Calculated properties

compound  space group  case  theory  remark  result  measured
MoN6Zr3  Cmc21, #36  -  Boltzmann equation in r2SCAN  -  share of the lattice thermal conductivity that is tunnelling between modes at 300 K by the Boltzmann equation in r2SCAN 7.00 %; ratio of the best direction's lattice thermal conductivity to the worst's at 300 K by the Boltzmann equation in r2SCAN 1.56; lattice thermal conductivity in its worst direction at 300 K by the Boltzmann equation in r2SCAN 5.02 W/(m K); mean width of the phonons, as a share of their frequency, at 300 K by the Boltzmann equation in r2SCAN 1.70 %; mean lattice thermal conductivity in r2SCAN at 300 K 6.79 W/(m K)  -
ordered Mg0.25Cd0.75S  I-42m, #121  -  r2SCAN+rVV10  -  magnetic moment 0.00 μB per atom  -
P3Pd4Y2  I-4m2, #119  -  DFT-r2SCAN  -  bulk modulus 137 GPa  -
CrGeO6Sb  P42nm, #102  -  r2SCAN+U  -  shear modulus 128 GPa; Young's modulus 324 GPa  -
N6WZr3  Cmc21, #36  temperature: 300, mass of: Zr, mass: 178.5  Boltzmann equation in r2SCAN, with Zr's mass set to 178.5  -  mean lattice thermal conductivity at 300 K by the Boltzmann equation in r2SCAN, with one element's mass changed 6.19 W/(m K); lattice thermal conductivity in its best direction at 300 K by the Boltzmann equation in r2SCAN, with one element's mass changed 7.43 W/(m K); lattice thermal conductivity in its worst direction at 300 K by the Boltzmann equation in r2SCAN, with one element's mass changed 4.42 W/(m K); ratio of the best direction's lattice thermal conductivity to the worst's at 300 K by the Boltzmann equation in r2SCAN, with one element's mass changed 1.68; mean lattice thermal conductivity with one isotope of each element at 300 K by the Boltzmann equation in r2SCAN, with one element's mass changed 6.28 W/(m K); mean width of the phonons, as a share of their frequency, at 300 K by the Boltzmann equation in r2SCAN, with one element's mass changed 1.60 %  -
ordered Hg0.2Cd0.8Te  I-4, #82  -  r2SCAN+rVV10  -  magnetic moment 0.00 μB per atom  -
Ca2O4Pt  I4/mmm, #139  -  DFT-r2SCAN  -  magnetic moment 0.00 μB per atom  -
Li3SbSe4  Pmn21, #31  -  r2SCANh  -  calculated least direct gap 2.65 eV; calculated band gap with spin-orbit coupling 2.40 eV; density 3.75 g/cm³; energy above competing phases -15 meV/atom  -
La2O9Si3  P63/m, #176  -  DFT-r2SCAN  -  volume 14.5 Å³ per atom  -
CuGaO6Te  P42nm, #102  -  r2SCAN+U  -  magnetic moment 0.00 μB per atom  -
AlLu3O6  R-3, #148  -  DFT-HSE06  -  calculated band gap 6.09 eV  -
N5Tm4Zr(0 0 1) surface  I4/m, #87  -  DFT-r2SCAN  -  surface energy 1.34 J/m²  -
B4Ga8O18  Cm, #8  -  HSE06 with spin-orbit coupling where it matters, averaged at 300 K, over all directions  -  mean hole mass in HSE06 37.84 mₑ  -
SrMg14ZnO16  I4/mmm  -  Boltzmann equation in r2SCAN  -  ratio of the best direction's lattice thermal conductivity to the worst's at 300 K by the Boltzmann equation in r2SCAN 1.02; lattice thermal conductivity in its worst direction at 300 K by the Boltzmann equation in r2SCAN 9.58 W/(m K); mean width of the phonons, as a share of their frequency, at 300 K by the Boltzmann equation in r2SCAN 1.52 %; mean lattice thermal conductivity at 300 K by the Boltzmann equation in r2SCAN 9.65 W/(m K); mean lattice thermal conductivity in r2SCAN at 300 K in grains of 20 nm 3.86 W/(m K)  -
Sn5Te6  R-3m, #166  -  DFT-HSE06  -  volume 32.4 Å³ per atom  -
Ho2S3  R-3c  -  DFT-HSE06  4f levels left out  calculated band gap 3.42 eV  Ho2S3 (monoclinic, P21/m): band gap 2.58 eV
ordered In0.875Ga0.125Sb  F-43m, #216  -  r2SCAN+rVV10  -  bulk modulus 47 GPa  -
Cu2KP2Y  P-3m1, #164  -  r2SCAN+rVV10  -  volume 19.8 Å³ per atom  -
Al2GaN3  Cm, #8  -  DFT-HSE06  -  calculated least direct gap 4.68 eV; calculated band gap with spin-orbit coupling 4.67 eV  Al2GaN3 (alloy, P63mc): band gap 4.87 eV (film, optical transmittance and reflectance)
Mn4RhS8  C2/m  -  time-dependent r2SCAN  -  main peak of electron energy loss by TDDFT 22.4 eV  -
pyrite-type zinc diselenide  -  -  r2SCAN, from the elastic constants  -  longitudinal sound speed of a polycrystal 4.25 km/s; shear sound speed of a polycrystal 2.26 km/s; Debye temperature from the elastic constants 270 K  -
ZnInON  Pca21  -  r2SCAN's bands fitted to HSE06's (with spin-orbit coupling)  -  band gap of the bands used, in HSE06 with spin-orbit coupling 1.37 eV  -
NaAu3O4  Pm-3n  -  DFT-r2SCAN  -  shear modulus 27 GPa; Young's modulus 78 GPa  -
Rb2S4Zn3  Ibam, #72  -  Meep, on r2SCAN with the gap of HSE06  -  efficiency of a flat lens's zone at 532 nm 36.5 %  -